{"formula": "ZnAl2S4", "sg": "R-3m", "xc": "vdW-DF3-opt2", "volume [Å³/atom]": 20.1, "expt.": "ZnAl2S4 (Fd-3m): volume = 17.88 Å³/atom (diffraction)"}
{"formula": "Ni3In2Ge", "sg": "P6/mmm", "xc": "PET-MAD-S 1.6 (machine-learned potential)", "remark": "without LO-TO splitting", "ω_max(Γ) [cm-1]": 293}